{"formula": "KPd2", "sg": "Fd-3m, no. 227", "case": "(311) face", "xc": "r²SCAN", "surface energy [J/m²]": 0.85}
{"formula": "HfTaN2", "sg": "C2/m, no. 12", "case": "no spin", "xc": "r²SCAN", "formation energy [eV per atom]": -1.47}
{"formula": "SrGa2Te2Se2", "sg": "Fddd", "xc": "HSE06", "calculated band gap [eV]": 2.00}
{"formula": "Ag2InGaSe4", "sg": "I-42m, no. 121", "xc": "HSE06", "calculated band gap [eV]": 0.81, "expt.": "AgGa0.5In0.5Se2 (alloy, I-42d): band gap 1.4 eV (optical transmission edge)"}
{"formula": "Co3Ru", "sg": "P-6m2, no. 187", "xc": "r²SCAN", "volume [Å³ per atom]": 11.6}
{"formula": "MgNi3B2", "sg": "P6422", "xc": "r²SCAN", "net magnetic moment [μB per atom]": 0.00}
{"formula": "cobalt monoboride", "sg": "Pnma, no. 62", "xc": "r²SCAN", "shear modulus [GPa]": 164, "Young's modulus [GPa]": 422}
{"formula": "Sr2SeS", "sg": "R-3m, no. 166", "xc": "DD-RSH-CAM with spin-orbit coupling", "calculated band gap [eV]": 3.82}
{"formula": "Ti4ZnGe7", "sg": "I-4m2", "xc": "r²SCAN", "calculated band gap [eV]": 0.00}
{"formula": "Sr2Mg(BO3)2", "sg": "C2/m, no. 12", "xc": "r²SCAN", "density [g/cm³]": 4.24, "energy above competing phases [meV/atom]": -26, "cohesive energy [eV/atom]": 6.19}
{"formula": "rock-salt lanthanum monoxide", "case": "(311) face", "xc": "r²SCAN", "work function [eV]": 2.44}
{"formula": "Ba2WO5", "sg": "Pnma", "case": "(100) surface", "xc": "r²SCAN", "surface energy [J/m²]": 0.59}